crystal  symmetry  case  observed  theory  remark  calculated smallest direct gap [eV]
RbO3Br  R3m  -  -  PBE  -  4.029
AlB2N3  Cmc2_1, No. 36  at 16 gigapascals  -  PBE  -  4.411
InBN2  P3m1, No. 156  at 4 gigapascals  -  PBE+SOC  -  0.819
ScAl2N3  P3m1, No. 156  -  -  HSE06  -  4.306
monoclinic WO3  P2_1/c, No. 14  -  smallest direct gap 3.5 eV (direct optical gap, photoelectrochemical)  BLYP  doubtful  1.109
MgHfO3  P4mm, No. 99  -  -  SCAN  -  3.030
Al7PAs6  Imm2, No. 44  +1% (001) biaxial strain  -  PBE  -  1.445
LaAlO3  Imma, No. 74  -  LaAlO3 (R-3c): band gap 5.6 eV (single crystal, optical measurement)  LDA (VWN)  -  3.790